At the optB88-vdW level, YCu3Al2 [P6/mmm, #191] shows a density of states within about 0.2 eV of the Fermi level of 0.485 states/eV per atom. At the HSE06 level, vacancy-ordered double perovskite cesium hexabromotellurate [Fm-3m, #225] shows a theoretical smallest direct gap of 2.909 eV. According to AM05, molybdenum (Mo) [Im-3m, #229] (+3% uniaxial strain along [001], other dimensions held) has a resistivity times mean free path, ρλ (in the basal plane) of 6.112 10⁻¹⁶ Ω m², a resistivity times mean free path, ρλ (along c) of 6.125 10⁻¹⁶ Ω m², an energy relative to the unstrained cell of 20.85 meV/atom and a uniaxial stress, positive in tension of 13.89 GPa. According to PBEsol, MgTaN2 [R-3m, #166] has a volume of 10.3 Å³/atom. According to BLYP, LaSnSbSe6 [P312] (remark: doubtful: the gap is so narrow that the bands may be crossed or inverted) has a theoretical smallest direct gap of 0.159 eV. According to HSE06, ordered In0.2Al0.8P [R3m, #160] (at 4.5 GPa) has a theoretical band gap of 1.62 eV. According to PBEsol, PtIn2 [Fm-3m] has a volume of 21.5 Å³/atom. Measurements on it find a volume of 21.37 Å³/atom (diffraction). At the HSE06 level, MnRh2In [R-3m] shows a density of states within about 0.4 eV of the Fermi level of 0.325 states/eV per atom and a largest spin moment on one atom of 4.401 μB.